First-principles data

MgO3Zn2 [Imm2, no. 44], (010)-oriented surface, 9.8 Å film
functional: r2SCAN meta-GGA
ionization potential: 6.3 eV

Al8Cr4Th [I4/mmm, no. 139], neutral Al vacancy (12-fold site), 26-atom cell, from the pure elements
functional: PET-OMat-S (machine-learned potential)
formation energy: 2.4 eV

GeMn2Si [P21, no. 4], (001)-oriented surface, 13.8 Å film
functional: DFT (PBE)
theoretical band gap: 0.0 eV

InGaZnO4 [R3m], neutral In-on-Ga antisite, 28-atom cell
functional: HSE06@PBE
theoretical widest gap near the Fermi level: 2.990 eV
theoretical gap between filled and empty levels: 2.990 eV
observed: undoped InGaZnO4 (phase not stated): band gap 3.4 eV

Al3GaN4 [Pm-3m, no. 221], Zn-for-Ga substitution, 1 in 4
functional: DFT (PBEsol)
theoretical widest gap near the Fermi level: 2.041 eV
theoretical gap between filled and empty levels: 0.000 eV
observed: Al0.75Ga0.25N (alloy, wurtzite, P63mc): band gap 5.25 eV (film, 300 K, deep-UV photoluminescence)

MgTe [Fm-3m], (110) surface, 12.5 Å film
functional: PBE0@PBE
theoretical band gap: 2.0 eV
observed: bulk MgTe (phase not stated): band gap 3.49 eV

Ga3InSSe3 [P3m1, no. 156]
functional: PBE+D3(BJ)
lattice constant a: 3.793 Å
lattice constant c: 15.93 Å

O8TaTi2V [Pmm2, no. 25]
functional: DFT (PBEsol)
density: 3.683 g/cm³
mean distance to the nearest neighbour: 1.859 Å
lattice constant a: 3.884 Å
lattice constant b: 6.114 Å
lattice constant c: 8.651 Å
mean distance from V to its 5 nearest neighbours: 1.901 Å

GeO6Si2 [C2, no. 5]
functional: DFT (PBE)
theoretical band gap: 4.8 eV

CoCs2F6Li [R-3m, no. 166]
functional: DFT (PBEsol)
largest spin moment on one atom: 2.972 μB

C2NbTa [R-3m, no. 166], (11-20)-oriented surface, 6.3 Å film
functional: DFT (PBEsol)
work function: 4.2 eV

BaCs4Na7 [P-3m1, no. 164]
functional: DFT-LDA
volume: 51 Å³/atom